DFT results

| formula | space group | theory | result | measured |
|---|---|---|---|---|
| orthorhombic BaAlSi4O3N5 | No. 36 | DFT (r2SCAN) | volume 12.9 Å³/atom | volume 13.17 Å³/atom (298 K, diffraction) |
| orthorhombic LaYAg | No. 63 | DFT (r2SCAN) | field gradient Vzz (La) 4.88 ×10²¹ V/m²; field gradient's asymmetry (La) 0.14; quadrupole coupling size (La) 24.3 MHz; highest NQR line (La) 5.20 MHz; field gradient Vzz (Y) 6.51 ×10²¹ V/m²; field gradient's asymmetry (Y) 0.23 | - |
| tetragonal Hf2VAl | No. 123 | DFT (r2SCAN) | interband ε2 (3 eV) 23; interband ε2 (5 eV) 8.7 | - |
| C14 ScFe2 | - | DFT (r2SCAN) | site moments (Sc) -0.73 μB | - |
| CsGdSe4 | P4/nbm | r2SCAN+rVV10 | distance to the next valence band of its spin 0.63 eV | - |
| tetragonal Ti5GeSb2 | No. 140 | DFT (r2SCAN) | mean interband ε2 from 800 to 2500 nm 35 | - |
| orthorhombic Ba3Al11 | No. 71 | DFT (r2SCAN) | states at the Fermi level 0.43 per eV per atom | - |
| tetragonal Ti4NbRh5 | No. 123 | DFT (r2SCAN) | magnetic moment 0.00 μB/atom | - |
| rhombohedral Sb4S3 | No. 166 | r2SCAN+rVV10 | shear modulus 19.2 GPa; Young's modulus 48.7 GPa; Poisson ratio 0.27; density 5.23 g/cm³; hydrostatic bulk modulus 28.7 GPa; universal anisotropy index 2.0 | - |
| hexagonal TbAuSn | No. 186 | DFT (r2SCAN) | states at the Fermi level 0.12 per eV per atom | - |
| hexagonal CeCuPb | No. 194 | DFT (r2SCAN) | resistivity times mean free path along worst axis 206 ×10⁻¹⁶ Ω m² | - |
| C2H13NO12Se2U | P-1 | hybrid DFT (HSE06) | calculated least direct gap 4.75 eV; calculated band gap with spin-orbit coupling 4.49 eV; calculated least direct gap with spin-orbit coupling 4.49 eV | - |
| tetragonal Ca5Au2Cd | No. 140 | DFT (r2SCAN) | bulk modulus 35 GPa | - |
| rhombohedral Mg2AgZn3 | No. 166 | DFT (r2SCAN) | elastic constant (C11) 148 GPa; elastic constant (C12) 41.9 GPa; elastic constant (C13) 44.4 GPa; elastic constant (C33) 164 GPa; elastic constant (C44) 49.1 GPa; elastic constant (C14) 12.2 GPa | - |
| CrB-type nickel monoboride | - | DFT (r2SCAN) | colour CIELAB (L*) 77; colour CIELAB (a*) -2; colour CIELAB (b*) 1; colour CIELAB (C*) 2 | - |
| tetragonal ScHf2Pd3 | No. 123 | DFT (r2SCAN) | colour CIELAB (L*) 76; colour CIELAB (a*) 1; colour CIELAB (b*) 34; colour CIELAB (C*) 35 | - |